First-principles data

Within r²SCAN+rVV10, TmPO4 (I41/amd) (remark: 4f levels left out) is found to have a calculated direct gap E$_{g}$^dir of 6.98 eV.

Within RPBE, Ba2NiWO6 (Fm-3m) is found to have a lattice parameter a of 8.221 Å. When Ba2NiWO6 (Fm-3m) is measured, a = 8.06 Å (powder, diffraction).

Ba5In4Te4S7 (Imm2) was studied in DFT-LDA, where its lattice parameter a equals 4.314 Å, its b-axis length equals 38.201 Å and its cell length c equals 7.205 Å. Experiment gives Ba5In4Te4S7 (Imm2) a = 4.376, b = 39.11, c = 7.345 Å (293 K, diffraction, on the paper's own axes).

KV$_{2}$O$_{4}$(IO$_{3}$)$_{3}$ (Ima2) was studied in HSE06+D3, where its formation energy from the elements equals -1.1 eV per atom.

Within DFT-LDA, alpha-WC is found to have a lattice parameter a of 2.884 Å and a cell length c of 2.812 Å. Experiment gives WC (P-6m2) a = 2.9, c = 2.831 Å (hexagonal, MoC type).

Cr2SiO4 (Fddd) was studied in r²SCAN+U, where its spin magnetic moment of Cr equals 2.99 μ_B.

LiCrGe$_{2}$O$_{6}$ (P2$_{1}$/c) was studied in HSE06+D3, where its bulk modulus K equals 116 GPa.

Within PBE0, KPb$_{2}$Cl$_{5}$ (P2$_{1}$/c) (remark: it relaxed far from the starting structure) is found to have a top Γ-point phonon frequency ν$_{max}$ with the long-range dipole-dipole (LO-TO) correction of 228 cm⁻¹.

Within vdW-DF2, CsCl-type ErAu is found to have a formation energy from the elements of -0.9 eV per atom.

WCl$_{4}$ (C2/m) was studied in BEEF-vdW, with its ensemble's spread, where its formation energy from the elements equals -1.0 eV per atom. In experiments on it, the formation enthalpy is -443 kJ/mol (298 K).

Within HSE06+D3, RbCoF3 (Pm-3m) is found to have a spin magnetic moment of Co of 2.65 μ_B. Experiment gives RbCoF3 (phase not stated) an ordered moment of 3 μB (for Co, 4.2 K).

Dy$_{4}$GaSbS$_{9}$ (Aea2) was studied in revPBE, where its atomic volume equals 23 Å^3/atom. Experimentally, Dy4GaSbS9 (Aea2) has a volume of 21.73 Å³/atom (293 K, diffraction).